* Cd2HgZnS4 in #156, arsenic-on-sulfur substitution (As_{S}) (next to 3 Cd and 1 Hg), 6.25% As doping: HSE06 hybrid DFT (remark: doubtful) calculated largest gap near EF 1.189 eV, net spin magnetisation per cell 0.000 μB, largest on-site spin moment 0.000 μB
* Zr2CAl MAX phase in P63/mmc, (10-10) surface, 14.2 Å film: DFT (PBEsol) surface energy 2.38 J/m2
* Si5C in #119, boron-on-carbon substitution (B_{C}), substituted fraction x = 1/5: DFT (PBEsol) ΔE_sub -0.72 eV
* BAlN2, (11-20) film, approximately 9 Å thick, indexed in the ordered unit cell, with In on the outermost Al sites: DFT (PBEsol) calculated minimum direct band gap 0.920 eV
* 3R-MoSe2 in R3m, sheet, 2 layers: PBE+D3(BJ) cleaving energy 0.57 J/m2
* rutile TiO2(100) surface, d_slab = 9.2 Å: PBE+U IP 7.66 eV [experimental value: TiO2 (P42/mnm): ionisation energy = 7.36 eV (single crystal, (001) face, photoelectron spectroscopy)]
* In2S2Se in C2, (100) surface, 4.9 Å film: r²SCAN+D3(BJ) EA 5.19 eV
* BiSb3Se4Te2 in Pm, sheet, 2 layers: r2SCAN meta-GGA EA 4.64 eV
* Ga3P2As(110) surface in #36, d_slab = 7.6 Å: DFT (PBEsol) IP 5.39 eV
* Sb2STe2 in R3m, sheet, 2 layers: PBE0@PBE calculated minimum direct band gap 1.150 eV
* face-centered cubic Co(110) surface, d_slab = 8.7 Å: DFT-LDA work function Φ 4.83 eV [experimental value: Co (fcc, Fm-3m): work function = 5 eV]
* HfZrO4 in #115, neutral zirconium vacancy defect (v_{Zr}), 24-atom cell, chemical potentials of the pure elements: TPSS (remark: doubtful: it includes the strain energy of another functional's geometry) ΔEf 15.81 eV